Simulation summary

Ta8Sn in I4/mmm by r2SCAN+SOC => density of states N(E) averaged over approximately E_F ± 0.2 eV 1.016 states/eV per atom
AgRhF4 in C2/c, neutral Ag vacancy, 24-atom cell by DFT-LDA (remark: doubtful: the moment doesn't fit the electron count, so bands are partly filled on this k-mesh) => total magnetic moment per cell 0.804 μ_B, maximum spin magnetic moment on a single atom 0.205 μ_B
YPd6Cu6 in C2/m, neutral B at an interstitial site (B_i), simulation box of 26 atoms by SG4 => density of states N(E) averaged over approximately E_F ± 0.4 eV 0.354 states/eV per atom
BeTl2GeTe4 in I-42m by hybrid DFT (HSE06) => m_e* 0.55 m_0
pyrite-type magnesium dioxide, Nb substituting for Mg (Nb_Mg), site fraction 1/8 by DFT (r2SCAN) => cell parameter a 4.913 angstrom, ⟨d_NN⟩ (dopant site, 6-fold coordination) 2.036 angstrom, change in cell volume per atom 5.486 %
beta-magnesium molybdate in C2/m, Ag substituting for Mo (Ag_Mo) (site 1 of 2), site fraction 1/4 by TASK (remark: doubtful) => calculated widest DOS gap near the Fermi level E_F 1.571 eV [experiment: MgMoO4 (C2/m): optical gap = 4.97 eV (the energy at which the edge's Urbach tails converge, from 100 to 500 K, by optical absorption, on a single crystal)]
Hg4Se3S in Cm by DFT (r2SCAN) => formation energy -0.24 eV/atom
MnNi2S6 in C2/m, two-dimensional (2D) nanosheet, 2-layer by HISS => maximum spin magnetic moment on a single atom 3.459 μ_B